Ti2InC (P63/mmc), at 10 GPa | DFT (PBEsol) | computed band gap 0.00 eV [lab value: Ti2InC (P63/mmc) at ambient pressure: band gap = 0 eV (a metal, no gap)]
ordered In0.5Al0.5P (P-4m2), -2.4% uniaxial strain along [100] | r2SCAN meta-GGA | computed smallest direct gap 2.004 eV [lab value: In0.5Al0.5P (alloy, F-43m): smallest direct gap = 2.61 eV (film, 6e+17 carriers per cm³, p-type cladding layer in laser structure, photoreflectance)]
magnesium aluminium oxide spinel (Fd-3m), at 4.5 GPa | DFT (PBEsol) (remark: without LO-TO splitting) | highest zone-center phonon frequency 766 cm⁻¹ [lab value: MgAl2O4 (cubic spinel, Fd-3m) at ambient pressure: highest zone-centre phonon = 768 cm⁻¹ (single crystal, confocal Raman)]
indium monoarsenide, at 1.5 GPa | DFT (PBEsol) | computed band gap 0.00 eV [lab value: InAs (F-43m) at ambient pressure: band gap = 0.36 eV]
ordered AlSb0.25As0.75 (P-43m) | DFT (PBEsol) | formation energy -0.33 eV per atom
AlB2N3 (I-4m2), +1.6% biaxial strain in the (001) plane | revPBE | computed smallest direct gap 3.487 eV
rhombohedral elemental antimony, -2% biaxial strain in the (10-10) plane | DFT (PBE) | volume 31.7 Å³ per atom [lab value: unstrained Sb (R-3m): volume = 30.20 Å³/atom (diffraction)]
CoCuAl2 (Fm-3m) | r2SCAN meta-GGA (remark: without LO-TO splitting) | highest zone-center phonon frequency 337 cm⁻¹